| Formula | Space group | System | Method | Result | measured |
|---|---|---|---|---|---|
| NiZrGe | F-43m, no. 216 | on the lattice of TiNiGe | DFT-PBEsol | largest on-site spin moment 0.000 Bohr magnetons | - |
| Sn2Li5 | R-3m, no. 166 | - | PW91 | mean atomic volume 18.3 Å^3/atom | volume = 18.37 Å³/atom (diffraction) |